HSE06+D3(BJ) predicts that La2YF3Br6 (space group C2/m) has a volume of 29 Å³ per atom.
r²SCAN+D3(BJ) predicts that Cu2HgGeS3Te (space group Cm, no. 8) has a volume of 22 Å³ per atom.
PET-OMAD-S (machine-learned potential) gives CaIrSn (space group P4/nmm) (at 6 GPa) a volume of 21 Å³ per atom.
vdW-DF3-opt2 predicts that C11b Ti2Pd (+1.5% biaxial strain parallel to (110)) has a volume of 16 Å³ per atom. When unstrained Ti2Pd (I4/mmm) is measured, the volume is 16.00 Å³/atom (diffraction).
PBEsol predicts that RbIrSe2 (space group R-3m, no. 166) has a volume of 23 Å³ per atom.
r2SCAN gives In6As5Sb (space group P-4m2, no. 115) a volume of 30 Å³ per atom.
PET-OMAD-S (machine-learned potential) gives Ag3PSe4 (space group P-43m, no. 215) a volume of 24 Å³ per atom.
r²SCAN+rVV10 gives Ti4WCo3 (space group P4/mmm, no. 123) a volume of 14 Å³ per atom.